GGA-PBEsol run on Y₂Ba₂O₅ in C2/m, monoclinic, (010) slab, 8.5 Å thick film finished: E_vac − E_VBM = 3.5 eV
r²SCAN run on SnInPt₄Ba₂ in P3̄m1, trigonal, (101̄0) slab, 12.0 Å thick film finished: N(E) within ~0.2 eV of EF = 0.526 states/eV per atom
r²SCAN run on Al₄Fe₅Cr in P4/mmm, tetragonal, (110) slab, 8.0 Å thick film (remark: doubtful) finished: magnetization M = 1.2 Bohr magnetons per atom
optB86b-vdW run on rhombohedral barium bismuthate in R3̄, rhombohedral, strontium at the bismuth position (site 2 of 2), 1-in-8 replacement (remark: doubtful: it includes the strain energy of another functional's geometry) finished: substitution energy = -2.8 eV
HSE run on USi3 in Pm-3m finished: N(E) within ~0.4 eV of EF = 0.515 states/eV per atom
TASK run on mercury selenide (HgSe) in Pmn2₁, orthorhombic, (110) slab, 7.8 Å thick film finished: EA = 4.1 eV
LDA run on CoCrTi₂ in P4/mmm, tetragonal, (110) slab, 8.4 Å thick film finished: N(E) within ~0.2 eV of EF = 1.032 states/eV per atom, spin polarization ratio near the Fermi energy = -35.08 %, maximum atom-resolved spin moment = 2.788 Bohr magnetons
r2SCAN+D3(BJ)-ATM run on Pt₂TiSe₃Te₃ in P3m1, trigonal, antimony at the tellurium position (site 1 of 3), 1-in-12 replacement finished: substitution energy = 0.2 eV
HSE run on cubic double perovskite strontium aluminum niobate, selenium at the niobium position, 1-in-4 replacement (remark: doubtful) finished: theoretical maximum gap around the Fermi energy = 1.481 eV
PBEsol+D3(BJ) run on lithium hydroxide (LiOH) in P4/nmm, tetragonal, neutral interstitial lithium, 48-atom supercell, referenced to the pure elements (remark: doubtful: it includes the strain energy of another functional's geometry) finished: energy of formation = 0.4 eV
HISS run on ordered Mg₀.₄Zn₀.₆S in Imm2, orthorhombic finished: theoretical minimum direct energy gap = 4.179 eV
HSE run on Cs4AuHCl2 in P2/m, O substituting for Cl (site 1 of 2), 1 in 8 finished: theoretical HOMO-LUMO energy gap ΔEHL = 1.883 eV, total spin moment per cell = 1 Bohr magnetons, maximum atom-resolved spin moment = 0.958 Bohr magnetons
LDA run on ZnAg₂SiO₄ in I4̄, tetragonal, (100) slab, 12.4 Å thick film finished: E_vac − E_VBM = 6.5 eV
HISS run on In₃Se in R3̄m, rhombohedral, (101̄0) slab, 5.7 Å thick film (remark: doubtful: it includes the strain energy of another functional's geometry) finished: γ_surf = 0.4 J/m^2
WC run on Cu₂V in I4/mmm, tetragonal finished: theoretical band-gap energy = 0.0 eV
HSE run on RuCr₃V₄ in Pmmm, orthorhombic finished: N(E) within ~0.4 eV of EF = 0.489 states/eV per atom, polycrystalline shear modulus in the Voigt-Reuss-Hill approximation = 80.11 GPa, VRH-averaged elastic modulus E = 218.2 GPa, ν_VRH = 0.362, longitudinal sound velocity vl (polycrystalline) = 6.878 km/s, polycrystalline transverse sound velocity = 3.200 km/s
MS1 run on NbK₇As₄ in Pmn2₁, orthorhombic, neutral vacant potassium site (9-fold site), calculated in a cell of 24 atoms finished: theoretical maximum gap around the Fermi energy = 1.224 eV, theoretical HOMO-LUMO energy gap ΔEHL = 0.035 eV [expt.: undoped NbK7As4 (Pmn21): band gap 1.8 eV]
r²SCAN run on HfTe₄ in P4/mcc, tetragonal, (110) slab, 9.2 Å thick film finished: E_vac − E_VBM = 5.0 eV
HSE run on CuBaPS₄ in I4̄, tetragonal, (100) slab, 16.9 Å thick film finished: EA = 2.4 eV
r2SCAN+D4 run on Al₄CdP₄S in Cm, monoclinic (remark: doubtful) finished: electron band mass = 0.35 m0
HSE run on LaSe2 in C2/m, As substituting for Se (next to 4 La and 1 Se), 1 in 16 (remark: doubtful: it includes the strain energy of another functional's geometry) finished: substitution energy = 1.7 eV
PET-OMat-S (machine-learned potential) run on PtRh₄Ti₅ in P4/mmm, tetragonal, (101) slab, 11.4 Å thick film finished: γ_surf = 2.0 J/m^2
GGA-PBEsol run on CaCoGa4 in P21/m, neutral Ca vacancy, 24-atom cell finished: N(E) within ~0.4 eV of EF = 0.574 states/eV per atom
GGA-PBEsol run on TaCu₃S₃Te in R3m, rhombohedral, neutral interstitial tantalum, calculated in a cell of 32 atoms finished: total spin moment per cell = 0.999 Bohr magnetons, maximum atom-resolved spin moment = 0.251 Bohr magnetons